Simulation summary

Task: estimate the rSCAN result for LaScOs [P4/nmm].
Answer: D(E) averaged from about 0.2 eV below to about 0.2 eV above E<sub>F</sub> 0.667 states/eV per atom

Q: What does PET-OMat-S (machine-learned potential) give for NbP<sub>2</sub> [C2/m] (ε<sub>biax</sub> = -0.5% in the (001) plane) (remark: without LO-TO splitting)?
A: The highest optical phonon frequency at Γ is 390 cm⁻¹.

Task: estimate the MS-B86bl result for LiMn<sub>3</sub>S<sub>4</sub>F<sub>2</sub> [P-3m1] (+2% [11-20] uniaxial strain).
Answer: computed electronic band gap 0.00 eV

Task: estimate the GGA-PBEsol result for WTaN<sub>2</sub> [P3m1].
Answer: D(E) averaged from about 0.2 eV below to about 0.2 eV above E<sub>F</sub> 0.761 states/eV per atom, average electron speed at the Fermi level 2.837 10⁵ m/s, free-carrier plasma energy averaged over all directions 4.162 eV, intraband plasma frequency ω<sub>p</sub> (E ∥ ab) 4.393 eV, free-carrier plasma energy in the c direction 3.658 eV and bulk resistivity × MFP, directional mean 9.396 10⁻¹⁶ Ω m²

Q: What does HISS give for Rh<sub>3</sub>NiGa<sub>2</sub> [P-3m1]?
A: The lowest optical phonon frequency at Γ (imaginary shown as negative) is 153.8 cm⁻¹.

Task: estimate the WC result for MoW2B6 [R-3m].
Answer: D(E) averaged from about 0.4 eV below to about 0.4 eV above E<sub>F</sub> 0.437 states/eV per atom

Task: estimate the r²SCAN result for Mg<sub>2</sub>TiAl [P4/mmm].
Answer: E<sub>f</sub> -0.08 eV per atom

Q: What does PBEsol+U give for Cu2ZnSnSe4 [I-42m] (-0.8% uniaxial strain along [110])?
A: The cell volume per atom is 22.5 Å^3/atom.
Measurements on unstrained Cu2ZnSnSe4 (I-42m) find a volume of 22.93 Å³/atom (diffraction).

Task: estimate the HSE result for KPt<sub>2</sub>Se<sub>3</sub> [R-3m].
Answer: computed minimum direct band gap 1.625 eV

Task: estimate the LDA result for Ti<sub>3</sub>S<sub>2</sub>Se<sub>4</sub> [P-3m1].
Answer: D(E) averaged from about 0.2 eV below to about 0.2 eV above E<sub>F</sub> 0.318 states/eV per atom

Q: What does r²SCAN+D4 give for Zn2AlGa3O8 [R-3m]?
A: The electron effective mass m* is 0.29 m_0.

Task: estimate the GGA-PBEsol result for ScNi4Ga [Cmmm].
Answer: cell volume per atom 12.9 Å^3/atom

Task: estimate the GGA-PBEsol result for ScTi<sub>2</sub>InN [P4/mmm] (remark: doubtful: the cell and its end members may not have kept one structure).
Answer: energy of mixing ΔE<sub>mix</sub> (reference states: Ti<sub>3</sub>InN and Sc<sub>3</sub>InN, both in space group Pm-3m) 25.12 meV per atom

Task: estimate the PET-OMat-S (machine-learned potential) result for Ba<sub>4</sub>PbO<sub>5</sub> [I4] (ε<sub>biax</sub> = +3% in the (001) plane).
Answer: cell volume per atom 22.4 Å^3/atom

Task: estimate the GGA-PBEsol result for BaLaNiO<sub>4</sub> [I4mm].
Answer: bulk modulus K 146 GPa

Q: What does HSE give for La3Bi6SbAs2 [C2/m] (+1% biaxial strain in the (010) plane)?
A: The cell volume per atom is 29.2 Å^3/atom.

Q: What does GGA-PBEsol give for LuAuOS [Cmme]?
A: The bulk modulus K is 100 GPa.

Task: estimate the GGA-PBEsol result for KLaS<sub>2</sub> [R-3m] (-3% [1-100] uniaxial strain).
Answer: computed electronic band gap 2.40 eV
In the lab, KLaS2 (R-3m) shows an optical gap of 3.82 eV (at room temperature, from the photoluminescence excitation spectrum, on a lightly Eu-doped single crystal).

Task: estimate the r²SCAN result for Sn<sub>5</sub>Ge<sub>2</sub>Si<sub>3</sub> [Imm2] (ε<sub>biax</sub> = -2.4% in the (100) plane) (remark: without LO-TO splitting).
Answer: highest optical phonon frequency at Γ 422 cm⁻¹

Q: What does GGA-PBEsol give for Cd<sub>6</sub>S<sub>5</sub>Se [P31m]?
A: The cell volume per atom is 25.2 Å^3/atom.

Task: estimate the r²SCAN result for CSi2Ge3 [Imm2].
Answer: density ρ 4.430 g/cc, average nearest-neighbor distance 2.141 angstrom, lattice constant a 3.681 angstrom, unit-cell edge length b 11.12 angstrom, lattice parameter c 5.240 angstrom and C-site bond length averaged over the 4 nearest neighbours 2.068 angstrom

Task: estimate the GGA-PBEsol result for ScInN2 [I41/amd] (-0.75% biaxial strain in the (001) plane).
Answer: computed minimum direct band gap 1.780 eV

Task: estimate the GGA-PBEsol result for AgGaCl<sub>3</sub>Br [P1] (uniaxially strained by +2% along [100], zero transverse strain).
Answer: lowest optical phonon frequency at Γ (imaginary shown as negative) 25.58 cm⁻¹

Task: estimate the GGA-PBEsol result for MoRu<sub>2</sub>Ni<sub>2</sub> [I4mm].
Answer: D(E) averaged from about 0.2 eV below to about 0.2 eV above E<sub>F</sub> 1.176 states/eV per atom, Voigt–Reuss–Hill shear modulus 121.7 GPa, Young's modulus (Voigt–Reuss–Hill average) 318.9 GPa, single-crystal elastic constant C11 449.0 GPa, single-crystal elastic constant C12 174.3 GPa and single-crystal elastic constant C13 229.1 GPa

Task: estimate the PET-OMat-S (machine-learned potential) result for Zr<sub>3</sub>NbAl<sub>2</sub>C<sub>2</sub> [P3m1].
Answer: E<sub>f</sub> -0.66 eV per atom

Task: estimate the LDA result for La<sub>2</sub>AlCd [P4/mmm].
Answer: E<sub>f</sub> -0.33 eV per atom

Task: estimate the HSE06+D3(BJ) result for Bi<sub>2</sub>Se<sub>2</sub>ICl [Cm].
Answer: computed electronic band gap 1.90 eV

Task: estimate the GGA-PBEsol result for SnSi3 [Pmmn] (on the lattice of GeSi3) (remark: without LO-TO splitting).
Answer: highest optical phonon frequency at Γ 556 cm⁻¹

Q: What does HSE give for BaCaMo<sub>2</sub>O<sub>8</sub> [I-4]?
A: The E<sub>f</sub> is -2.58 eV per atom.

Q: What does r²SCAN give for RbAgBr<sub>2</sub> [R-3m]?
A: The E<sub>f</sub> is -1.27 eV per atom.

Task: estimate the GGA-PBEsol result for Y2Sc2CSn2 [I4/mmm].
Answer: bulk modulus K 82 GPa

Q: What does r²SCAN give for KGaH<sub>2</sub> [Cmcm]?
A: The E<sub>f</sub> is -0.30 eV per atom.